Nb2CoBa3O9 [P-3m1] / PET-OMat-S (machine-learned potential) (remark: without LO-TO splitting) / highest phonon wavenumber at q = 0 (without LO–TO splitting): 739 cm-1 [experiment: highest zone-centre phonon 780 cm⁻¹ (polycrystal, Raman)]
AlIn4Ca5 [P4/mmm] / DFT-PBEsol (remark: without LO-TO splitting) / highest phonon wavenumber at q = 0 (without LO–TO splitting): 217 cm-1
GaInP2 [P3m1] / DFT-PBEsol (remark: without LO-TO splitting) / highest phonon wavenumber at q = 0 (without LO–TO splitting): 364 cm-1 [experiment: GaInP2 (alloy, F-43m): highest zone-centre phonon 372 cm⁻¹ (infrared transmission)]
C8H4Cl2N2 [C2/c], external pressure of 8 GPa / PET-MAD-S 1.6+D3(BJ) (machine-learned potential) (remark: without LO-TO splitting) / highest phonon wavenumber at q = 0 (without LO–TO splitting): 3279 cm-1
Sn2Pb2S3Te [Pmm2] / PET-OMat-S (machine-learned potential) (remark: without LO-TO splitting) / highest phonon wavenumber at q = 0 (without LO–TO splitting): 210 cm-1
C10H6O6 [C2/c], at 1 GPa / r²SCAN+D3(BJ) (remark: without LO-TO splitting) / highest phonon wavenumber at q = 0 (without LO–TO splitting): 3312 cm-1
HgCr2N [Pmmn] / PET-OMat-S (machine-learned potential) (remark: without LO-TO splitting) / highest phonon wavenumber at q = 0 (without LO–TO splitting): 550 cm-1
ZnCdTe2 [R3m] / optB88-vdW (remark: without LO-TO splitting) / highest phonon wavenumber at q = 0 (without LO–TO splitting): 174 cm-1
SnZnO3 [P4/mbm] / DFT-PBEsol (remark: without LO-TO splitting) / highest phonon wavenumber at q = 0 (without LO–TO splitting): 901 cm-1
Al2CdB6 [P6/mmm] / PET-OMAD-S (machine-learned potential) (remark: without LO-TO splitting) / highest phonon wavenumber at q = 0 (without LO–TO splitting): 941 cm-1
TiCoMnSi2 [I-4m2] / DFT-PBEsol (remark: without LO-TO splitting) / highest phonon wavenumber at q = 0 (without LO–TO splitting): 538 cm-1
TiRuNi2Ge2 [P4mm] / PET-OMat-S (machine-learned potential) (remark: without LO-TO splitting) / highest phonon wavenumber at q = 0 (without LO–TO splitting): 300 cm-1
Al2PtFe [P4/mmm] / HSE12s (remark: without LO-TO splitting) / highest phonon wavenumber at q = 0 (without LO–TO splitting): 473 cm-1
Cr2NiS4 [Fd-3m] / PET-OMat-S (machine-learned potential) (remark: without LO-TO splitting) / highest phonon wavenumber at q = 0 (without LO–TO splitting): 367 cm-1
Zr3CP [Cmcm] / DFT-PBEsol (remark: without LO-TO splitting) / highest phonon wavenumber at q = 0 (without LO–TO splitting): 627 cm-1
NiPd3Fe2 [C2/m] / EAM (force field) (remark: without LO-TO splitting) / highest phonon wavenumber at q = 0 (without LO–TO splitting): 248 cm-1
Hf2Zr2TiO10 [R3m] / MACE-MPA-0 (machine-learned potential) (remark: without LO-TO splitting) / highest phonon wavenumber at q = 0 (without LO–TO splitting): 656 cm-1
Ag7Mg [Fmmm] / DFT-HSE06 (remark: without LO-TO splitting) / highest phonon wavenumber at q = 0 (without LO–TO splitting): 208 cm-1
RhCa2 [I4/mcm] / DFT-HSE06 (remark: without LO-TO splitting) / highest phonon wavenumber at q = 0 (without LO–TO splitting): 218 cm-1
AlLiAuSc [F-43m] / MACE-MPA-0 (machine-learned potential) (remark: without LO-TO splitting) / highest phonon wavenumber at q = 0 (without LO–TO splitting): 353 cm-1
RbNCO [R3m] / optB88-vdW (remark: without LO-TO splitting) / highest phonon wavenumber at q = 0 (without LO–TO splitting): 2140 cm-1
Zn2Os4HfGe [P4/mmm] / DFT-HSE06 (remark: without LO-TO splitting) / highest phonon wavenumber at q = 0 (without LO–TO splitting): 261 cm-1
Al2NaKGe2 [P4mm], external pressure of 8 GPa / DFT-PBEsol (remark: without LO-TO splitting) / highest phonon wavenumber at q = 0 (without LO–TO splitting): 364 cm-1
Al5N2P2Sb [R3m] / SevenNet-0 (machine-learned potential) (remark: without LO-TO splitting) / highest phonon wavenumber at q = 0 (without LO–TO splitting): 638 cm-1
Mg2Y3Ga [P-3m1] / DFT-PBEsol (remark: without LO-TO splitting) / highest phonon wavenumber at q = 0 (without LO–TO splitting): 246 cm-1
AgZrHfMg [P4mm] / DFT-PBEsol (remark: without LO-TO splitting) / highest phonon wavenumber at q = 0 (without LO–TO splitting): 229 cm-1
C10H10Br2N2 [P-1] / SevenNet-0+D3(BJ) (machine-learned potential) (remark: without LO-TO splitting) / highest phonon wavenumber at q = 0 (without LO–TO splitting): 3167 cm-1
Ni2Ru5Ge4 [P3m1] / MACE-MPA-0 (machine-learned potential) (remark: without LO-TO splitting) / highest phonon wavenumber at q = 0 (without LO–TO splitting): 259 cm-1
Ga2Cr [P6/mmm] / DFT-PBEsol (remark: without LO-TO splitting) / highest phonon wavenumber at q = 0 (without LO–TO splitting): 250 cm-1
HfZnO3 [R-3] / DFT-PBEsol (remark: without LO-TO splitting) / highest phonon wavenumber at q = 0 (without LO–TO splitting): 662 cm-1
GaIn4As3P2 [Imm2] / MACE-MPA-0 (machine-learned potential) (remark: without LO-TO splitting) / highest phonon wavenumber at q = 0 (without LO–TO splitting): 224 cm-1
CuLaGe [P-6m2], (0001)-plane biaxial strain: +1.5%, cell clamped out of plane / MACE-MPA-0 (machine-learned potential) (remark: without LO-TO splitting) / highest phonon wavenumber at q = 0 (without LO–TO splitting): 168 cm-1